Simulation summary

In₄NiCuAg₆ (Cm, #8) / HISS / calculated band gap: 0.00 eV
LiAuNb (Cmme, #67) / SevenNet-0 (machine-learned potential) (remark: doubtful: it relaxed to a cell whose proportions differ from the given one's by over 8%) / bulk elastic modulus: 70 GPa
Ga₂LaBaO₆ (Fm3̄m, #225) / HSE06 / DOS near EF (about ±0.2 eV): 0.816 states/eV per atom
W2MoSnC4 (P3m1) / HSE06 / bulk elastic modulus: 204 GPa
CdI2-type SiS2 (P-3m1) / optB88-vdW (remark: without LO-TO splitting) / ω_max(Γ): 557 cm^-1 [experimental value: SiS2 (bulk chain structure of edge-sharing tetrahedra, Ibam): highest zone-centre phonon 630 cm⁻¹ (Raman)]
InB₃P₂Sb₂ (P4̄m2, #115) / mBEEF / E_form: 0.19 eV/atom
AgSr₂ (Pnnm, #58), external pressure of 1 GPa / r2SCAN / maximum first-shell Ag–neighbour separation r_max: 3.158 angstrom / relative volume variation: -4.841 %
CuAlCOCl4 (P-1), -0.5% uniaxial strain along [100] / PET-OMat-S+D3(BJ) (machine-learned potential) / lowest q = 0 optical phonon frequency ν_opt (minus sign if imaginary): 37.15 cm^-1
Ca₆S₅ (C2/m, #12) / HSE06 / average distance from S to its 6 nearest neighbors: 2.843 angstrom
RbFr₂H₃ (I4/mmm, #139), under biaxial strain of -2% in the (100) plane / PBEsol+SOC / calculated band gap: 1.86 eV
Pb₂NaKBr₆ (R3, #146), uniaxial [11̄00] strain of +0.8% / PBEsol / εs: 16.0
MgNbVO2F8 (Cm), +2.4% uniaxial strain along [100] / rVV10 / atomic volume: 15.2 Å³/atom
Al₂AuTi₃ (P4/mmm, #123) / HSE06 / lowest q = 0 optical phonon frequency ν_opt (minus sign if imaginary): 88.93 cm^-1
KNaTe (P6̄2m, #189) / LDA / calculated Eg^dir: 1.005 eV
CuPt₂ (P6₃/mmc, #194) / r2SCAN / DOS near EF (about ±0.2 eV): 0.848 states/eV per atom / intraband plasma frequency ωp (isotropic average): 7.501 eV / in-plane Drude plasma frequency: 8.184 eV / c-axis unscreened plasma energy: 5.905 eV / direction-averaged ρλ: 5.902 10⁻¹⁶ Ω m² / in-plane ρ0 × λ (⊥ c): 5.293 10⁻¹⁶ Ω m²
L12 Ni₃Pt / PBEsol+DMFT / long-time d-shell moment in the paramagnet (maximum over sites): 0.328 Bohr magnetons / largest instantaneous d-shell magnetic moment: 1.056 Bohr magnetons / quasiparticle mass enhancement: 2.011
Pd₅Ni (P6̄2m, #189) / SevenNet-l3i5 (machine-learned potential) / E_form: 0.05 eV/atom
GeSiO4 (Cmmm), +1.6% biaxial strain in the (010) plane / vdW-DF2 / energy difference ΔE with respect to the unstrained lattice: 8.849 meV per atom / mean in-plane stress σ∥ (positive = tensile): 9.619 GPa
AlAuMo (I4mm, #107) / HSE12s / calculated band gap: 0.00 eV
Sn₂CdBeP₄ (I4̄, #82) / LDA (remark: doubtful) / electron band mass: 0.09 m₀
Au₄La (I4/mmm, #139) / MS-B86bl / E_form: -0.61 eV/atom
NiPdO2 (I4122) / r2SCAN / ρ: 7.380 g cm⁻³ / ⟨dNN⟩: 1.925 angstrom / lattice parameter a: 4.147 angstrom / lattice parameter c: 10.31 angstrom / average distance from Pd to its 4 nearest neighbors: 2.013 angstrom / average distance from Ni to its 4 nearest neighbors: 1.896 angstrom
Ga₂CuLa (R3̄m, #166) / r2SCAN / resistivity ρ at 300 K: 23.8 micro-ohm cm
Ti₂Se (P6₃/mmc, #194) / OFR2 / DOS near EF (about ±0.2 eV): 0.652 states/eV per atom